At the LDA level, stannite copper manganese tin selenide shows a magnetic moment of 0.58 Bohr magnetons per atom.

According to PBE, tetragonal LaPdBiSb (space group P4/nmm) (remark: without LO-TO splitting) has a highest phonon wavenumber at q = 0 (without LO–TO splitting) of 157 cm⁻¹.

At the mBJ level, double perovskite strontium magnesium tungstate (space group I4/m) (pressurized to 20 GPa) shows a theoretical band-gap energy of 4.31 eV. Measurements on Sr2MgWO6 (I4/m) at ambient pressure find an optical gap of 3.6 eV (at room temperature, from the onset of optical absorption).

According to PBE, monoclinic CoAuSe₄ (space group P2₁/c) (-2% (001) biaxial strain) has a maximum first-shell bond length around gold of 2.915 Å and a (001) out-of-plane strain of 1.855 %.

According to CHGNet 0.3.0 (machine-learned potential), tetragonal La₂FeAlO₆ (space group P4/mmm) (pressurized to 20 GPa) has an atomic volume of 10.7 Å3/atom.

According to r2SCAN, rhombohedral GeSb₂S₄ (space group R3m) (-2.4% (0001) biaxial strain) (remark: doubtful: the gap is so narrow that the bands may be crossed or inverted) has a theoretical band-gap energy of 0.08 eV.

At the MS2 level, tetragonal ordered Zr₀.₂₅Ti₀.₇₅Se₂ (space group P4̄m2) ((100) plane strained biaxially by +2%, remaining dimensions unchanged) shows a near-Fermi-level density of states (DOS, window half-width ≈ 0.4 eV) of 0.296 states/eV per atom.

According to r2SCAN, beta-quartz silicon(IV) oxide has an atomic volume of 13.7 Å3/atom. Measurements on SiO2 (P6222) find a volume of 13.23 Å³/atom (diffraction).